1. Sn2CSi5 in P-42m: DFT (PBEsol) (remark: without LO-TO splitting) highest-frequency Γ mode without LO–TO splitting 559 cm-1
2. β-tungsten, ε_[110] = +0.5%, uniaxial: DFT (r2SCAN) (remark: without LO-TO splitting) highest-frequency Γ mode without LO–TO splitting 249 cm-1
3. γ-InSe in R3m, +4.5% shear strain between [1-100] and [0001]: PBEsol+D3 (remark: without LO-TO splitting) highest-frequency Γ mode without LO–TO splitting 235 cm-1; vs experiment: unstrained InSe (gamma (layered), R3m): highest zone-centre phonon = 227 cm⁻¹ (Raman)
4. BaS2 in Immm: MACE-MPA-0 (machine-learned potential) (remark: without LO-TO splitting) highest-frequency Γ mode without LO–TO splitting 451 cm-1; vs experiment: BaS2 (C2/c): highest zone-centre phonon = 474 cm⁻¹ (nanostructure, Raman)
5. ordered HfSi₀.₅Ge₀.₅O₄ in C222: DFT (r2SCAN) (remark: without LO-TO splitting) highest-frequency Γ mode without LO–TO splitting 888 cm-1
6. Ba2ZnSeO6 in Fm-3m, +2.4% biaxial strain in the (001) plane, other dimensions held: PET-MAD-S 1.6+D3(BJ) (machine-learned potential) (remark: without LO-TO splitting) highest-frequency Γ mode without LO–TO splitting 587 cm-1
7. Ti₂TaVGe₂ in P4̄m2: hybrid DFT (HSE06) (remark: without LO-TO splitting) highest-frequency Γ mode without LO–TO splitting 328 cm-1
8. Sr2CaO3 in P-3m1, -1% biaxial strain in the (0001) plane: rigid-ion Morse (force field) (remark: without LO-TO splitting) highest-frequency Γ mode without LO–TO splitting 514 cm-1
9. Ga₃BNAs₃ in Cm: DFT (PBEsol) (remark: without LO-TO splitting) highest-frequency Γ mode without LO–TO splitting 814 cm-1
10. YNi₃Cu₂ in P6/mmm, -0.75% equibiaxial strain in (0001): DFT (PBEsol) (remark: without LO-TO splitting) highest-frequency Γ mode without LO–TO splitting 319 cm-1
11. LuFClI in R3m: HSE06+D3(BJ) (remark: without LO-TO splitting) highest-frequency Γ mode without LO–TO splitting 353 cm-1
12. Ba₂CoO₃ in Immm: CHGNet 0.3.0 (machine-learned potential) (remark: without LO-TO splitting) highest-frequency Γ mode without LO–TO splitting 336 cm-1